{"compound": "NiPd2Fe", "space_group": "P4/mmm", "system": "+1% biaxial strain in the (001) plane", "method": "MVS", "magnetic moment per atom [μ_B/atom]": 1.19}
{"compound": "V3NiN", "space_group": "Pm-3m", "system": "at the lattice parameters of V3PtN", "method": "r²SCAN", "magnetic moment per atom [μ_B/atom]": 0.56}
{"compound": "Pt10CoNi", "space_group": "P2/m", "method": "HSE", "remark": "not the ground state", "magnetic moment per atom [μ_B/atom]": 0.52}
{"compound": "LaFeAl2O6", "space_group": "P4/mmm", "method": "r²SCAN", "remark": "not the ground state", "magnetic moment per atom [μ_B/atom]": 0.50}
{"compound": "CsTiSe2", "space_group": "C2/c", "system": "(100)-plane biaxial strain: -2%", "method": "GGA-PBEsol", "magnetic moment per atom [μ_B/atom]": 0.25}
{"compound": "SmZn5", "space_group": "P6/mmm", "method": "r²SCAN", "magnetic moment per atom [μ_B/atom]": 0.97}
{"compound": "MnOBr", "space_group": "Pmmn", "method": "LDA", "magnetic moment per atom [μ_B/atom]": 1.33}
{"compound": "La2NiSnO6", "space_group": "P4/mmm", "system": "at p = 6 GPa", "method": "r²SCAN", "magnetic moment per atom [μ_B/atom]": 0.20}
{"compound": "LaNd2SnO", "space_group": "P4/mmm", "method": "HISS", "remark": "doubtful: the cells may be in different spin or electronic states, so their differences needn't come from the stated change", "magnetic moment per atom [μ_B/atom]": 1.37}
{"compound": "Fe2AlB2 MAB phase", "method": "WC", "magnetic moment per atom [μ_B/atom]": 0.52, "experiment": "net moment 0.48 μB/atom (at 2 K, by magnetometry, on a single crystal)"}
{"compound": "Mn5B2", "space_group": "C2/c", "method": "r²SCAN", "magnetic moment per atom [μ_B/atom]": 2.17}
{"compound": "Eu2PBr", "space_group": "R-3m", "system": "uniaxial ε_[11-20] = +2%, ε_⊥ = 0", "method": "GGA-PBEsol", "magnetic moment per atom [μ_B/atom]": 3.48}
{"compound": "Hf2TiO5", "space_group": "Cmc2_1", "system": "at p = 4 GPa", "method": "HSE", "magnetic moment per atom [μ_B/atom]": 0.25}
{"compound": "Mn2Fe3Pt3", "space_group": "R3m", "system": "at 3 GPa", "method": "GGA-PBEsol", "magnetic moment per atom [μ_B/atom]": 0.00}
{"compound": "CaYCo", "space_group": "Cmcm", "system": "ferromagnetic (100) sheets with alternating magnetization", "method": "r²SCAN", "magnetic moment per atom [μ_B/atom]": 0.00}
{"compound": "FeIrNiGa", "space_group": "F-43m", "method": "r²SCAN", "magnetic moment per atom [μ_B/atom]": 1.00}
{"compound": "Sc2ZrCo3", "space_group": "P4/mmm", "method": "LDA", "remark": "doubtful", "magnetic moment per atom [μ_B/atom]": 0.00}
{"compound": "C4H8CuN2O4", "space_group": "P2_1/c", "method": "MN15", "magnetic moment per atom [μ_B/atom]": 0.05}
{"compound": "MnPd3Ni4", "space_group": "I4/mmm", "method": "optB88-vdW", "magnetic moment per atom [μ_B/atom]": 0.83}
{"compound": "Tl2MnSnTe4", "space_group": "I-42m", "method": "PBEsol+SOC", "magnetic moment per atom [μ_B/atom]": 0.00}
{"compound": "ZrMnPt2", "space_group": "Pmmm", "system": "(001)-plane biaxial strain: -1%", "method": "GGA-PBEsol", "remark": "not the ground state", "magnetic moment per atom [μ_B/atom]": 0.00}
{"compound": "Mn3Al2Si", "space_group": "Cmmm", "system": "at the lattice parameters of Mn3Al2Ge", "method": "LDA (VWN)", "magnetic moment per atom [μ_B/atom]": 1.04}
{"compound": "MoPO4", "space_group": "Cmcm", "system": "at p = 15 GPa", "method": "r²SCAN0", "remark": "not the ground state", "magnetic moment per atom [μ_B/atom]": 0.50}
{"compound": "Eu2MgZnAl6", "space_group": "C222", "system": "-1.5% biaxial strain in the (100) plane", "method": "HISS", "magnetic moment per atom [μ_B/atom]": 1.41}
{"compound": "W3CoNi4", "space_group": "P4/mmm", "method": "OFR2", "magnetic moment per atom [μ_B/atom]": 0.29}
{"compound": "La3V2O7", "space_group": "I4/mmm", "method": "HSE", "remark": "not the ground state", "magnetic moment per atom [μ_B/atom]": 0.40}
{"compound": "K2NiBr4", "space_group": "I4/mmm", "method": "MS0", "magnetic moment per atom [μ_B/atom]": 0.29}
{"compound": "Pu2Rh2In", "space_group": "P4/mbm", "method": "PBEsol+D3(BJ)", "magnetic moment per atom [μ_B/atom]": 1.93}
{"compound": "V2Pt2Se7Te", "space_group": "P3m1", "system": "spins ferromagnetic", "method": "vdW-DF2", "magnetic moment per atom [μ_B/atom]": 0.20}
{"compound": "MnPd11", "space_group": "Immm", "system": "(001)-plane biaxial strain: -1.6%", "method": "GGA-PBEsol", "remark": "not the ground state", "magnetic moment per atom [μ_B/atom]": 0.40}
{"compound": "Mn2AgSnS4", "space_group": "I-42m", "method": "r²SCAN", "magnetic moment per atom [μ_B/atom]": 0.00}
{"compound": "Ti2FeNi9", "space_group": "P4/mmm", "method": "r²SCAN", "magnetic moment per atom [μ_B/atom]": 0.45}